{"compound": "rhombohedral intermetallic Ti₂Mo₄Co₇", "space_group": "R3m, #160", "method": "DFT-r2SCAN", "mean atomic volume [Å³/atom]": 12.5}
{"compound": "monoclinic BaSrTi₂O₆ (barium strontium titanium oxide)", "space_group": "Cm, #8", "method": "optB86b-vdW", "calculated smallest direct gap [eV]": 2.291, "experiment": "BaSrTi2O6 (alloy, Pm-3m): smallest direct gap 3.96 eV (film, optical transmittance)"}
{"compound": "orthorhombic ordered Mg₀.₅Zn₀.₅O", "space_group": "Pmn2₁, #31", "method": "MACE-MPA-0+D3(BJ) (machine-learned potential)", "shear modulus (VRH average) [GPa]": 42.87, "Hill Young's modulus E_H [GPa]": 116.2}
{"compound": "cubic PbTiO₃ (lead titanium oxide)", "space_group": "Pm3̄m, #221", "system": "at the lattice parameters of PbZrO₃", "method": "revTPSS", "remark": "doubtful", "hole effective mass m_h* harmonically averaged over directions [mₑ]": 1.697}
{"compound": "hexagonal WVN₂ (tungsten vanadium nitride)", "space_group": "P6₃/mmc, #194", "system": "ε_[112̄0] = +3.6%, uniaxial", "method": "MACE-MPA-0 (machine-learned potential)", "strain energy E_s [meV per atom]": 15.52, "uniaxial normal stress (compression negative) [GPa]": 14.07}
{"compound": "SnGeO4", "space_group": "P2/c", "system": "-2.4% biaxial strain in the (100) plane", "method": "PET-OMAD-S (machine-learned potential)", "strain energy E_s [meV per atom]": 12.03, "mean biaxial stress (tension positive) [GPa]": -7.774}
{"compound": "rhombohedral Ge₂Sc₄Se₃Te₅", "space_group": "R3m, #160", "method": "rev-vdW-DF2", "near-Fermi-level density of states (DOS, window half-width ≈ 0.4 eV) [states/eV per atom]": 0.790}
{"compound": "tetragonal Y₃Si₆N₁₁", "space_group": "P4bm, #100", "system": "3 GPa", "method": "HSE06@PBE", "calculated smallest direct gap [eV]": 4.495}
{"compound": "GaAl2", "space_group": "P-3m1", "system": "+2.4% biaxial strain in the (0001) plane", "method": "BLYP", "remark": "doubtful: the k-mesh, or the interpolation on it, may be too coarse", "mean atomic volume [Å³/atom]": 19.1}
{"compound": "CSi2N4", "space_group": "P21/m", "system": "+2% uniaxial strain along [010], other dimensions held", "method": "MACE-MPA-0 (machine-learned potential)", "strain energy E_s [meV per atom]": 4.708, "uniaxial normal stress (compression negative) [GPa]": 8.014}
{"compound": "cubic BN", "space_group": "F4̄3m, #216", "method": "B3LYP", "calculated smallest direct gap [eV]": 10.97, "experiment": "BN (hexagonal (layered), P63/mmc): smallest direct gap 6.42 eV (film, 300 K, photocurrent excitation spectroscopy)"}
{"compound": "MgZn2SSe2", "space_group": "P-3m1", "method": "DFT-PBE", "remark": "without LO-TO splitting", "highest Γ-point phonon frequency [cm-1]": 276}
{"compound": "Ge4SSe2Te", "space_group": "Pm", "system": "Pm order with 22% unlike pairs", "method": "PBE0@PBE", "calculated band gap [eV]": 1.72}
{"compound": "orthorhombic SrPbNd₄O₈ (strontium lead neodymium oxide)", "space_group": "Amm2, #38", "method": "DFT-r2SCAN", "remark": "doubtful", "electron band mass [mₑ]": 2.36}
{"compound": "monoclinic ordered Sn₀.₂Si₀.₈", "space_group": "Cm, #8", "system": "ε_biax = -2.4% in the (001) plane", "method": "DFT-PBEsol", "mean atomic volume [Å³/atom]": 21.8}
{"compound": "monoclinic NbWGeSi₃", "space_group": "Cm, #8", "system": "8 GPa", "method": "DFT-r2SCAN", "unit cell dimension a [Å]": 8.593, "unit cell dimension b [Å]": 3.226, "lattice constant c [Å]": 6.464, "mass per unit volume [g/cc]": 8.658, "mean NN distance [Å]": 2.610, "shortest Nb nearest-neighbour distance [Å]": 2.643}
{"compound": "monoclinic HfZr₂SiO₈", "space_group": "Pm, #6", "method": "DFT-PBEsol", "mean atomic volume [Å³/atom]": 11.4}
{"compound": "orthorhombic ordered Ta₀.₅Nb₀.₅P", "space_group": "Imm2, #44", "method": "revTPSS", "remark": "doubtful: it includes the strain energy of another functional's geometry", "formation enthalpy [eV/atom]": -1.01}
{"compound": "orthorhombic CrAs", "method": "DFT-PBE", "near-Fermi-level density of states (DOS, window half-width ≈ 0.2 eV) [states/eV per atom]": 0.476, "spin polarization P close to the Fermi level [%]": -6.34, "largest local spin magnetic moment μ_spin [μ_B]": 2.348, "experiment": "ordered moment 1.67 μB (MnP type, for Cr, double helix)"}
{"compound": "orthorhombic Sn₃HfO₈ (tin hafnium oxide)", "space_group": "Pmmm, #47", "method": "HSE06@PBE", "calculated smallest direct gap [eV]": 3.385}
{"compound": "half-Heusler HfPtGe", "space_group": "F4̄3m, #216", "method": "GW (G₀W₀@PBE)", "calculated smallest direct gap [eV]": 1.743}
{"compound": "monoclinic ordered GaTe₀.₅Se₀.₅", "space_group": "Cm, #8", "method": "PBE+D3(BJ)", "hole effective mass m_h* harmonically averaged over directions [mₑ]": 0.185}
{"compound": "hexagonal In₂GaAlO₆ (indium gallium aluminum oxide)", "space_group": "P6̄m2, #187", "method": "LDA (VWN)", "calculated band gap [eV]": 1.77}
{"compound": "MoSe₂ (molybdenum selenide)", "system": "two-dimensional crystal, under an in-plane biaxial strain of +1%", "method": "DFT-PBE", "calculated band gap [eV]": 1.36}
{"compound": "tetragonal intermetallic AuInSn₂", "space_group": "P4mm, #99", "system": "ε_biax = +1.5% in the (001) plane, all other strains zero", "method": "DFT-PBEsol", "remark": "doubtful", "strain energy E_s [meV per atom]": 4.560}
{"compound": "orthorhombic ordered Hf₀.₅Zr₀.₅O₂", "space_group": "Pmmn, #59", "system": "ε_biax = -2% in the (001) plane", "method": "revTPSS", "electron band mass [mₑ]": 0.98}
{"compound": "tetragonal Ga₂AsBi", "space_group": "P4̄m2, #115", "system": "ε_biax = -1.5% in the (110) plane", "method": "SevenNet-0 (machine-learned potential)", "lowest zone-centre optic mode frequency (negative when imaginary) [cm-1]": 60.14}
{"compound": "orthorhombic In₂NP", "space_group": "Pmc2₁, #26", "system": "ε_[100] = -2%, uniaxial", "method": "DFT-PBEsol", "strain energy E_s [meV per atom]": 2.901, "uniaxial normal stress (compression negative) [GPa]": -2.337}
{"compound": "matlockite-type BaFBr", "space_group": "P4/nmm", "method": "DFT-r2SCAN", "melting temperature T_m [K]": 1141}
{"compound": "InGa2P3", "space_group": "Imm2", "method": "GFN1-xTB (tight binding)", "mean atomic volume [Å³/atom]": 23.4}
{"compound": "trigonal GaAl₂N₃ (gallium aluminum nitride)", "space_group": "P3m1, #156", "method": "HSE06@PBE", "calculated band gap [eV]": 4.34, "experiment": "GaAl2N3 (alloy, P63mc): band gap 4.87 eV (film, optical transmittance and reflectance)"}
{"compound": "L12-ordered Fe₃Pt", "system": "3 GPa", "method": "DFT-PBEsol", "calculated band gap [eV]": 0.00}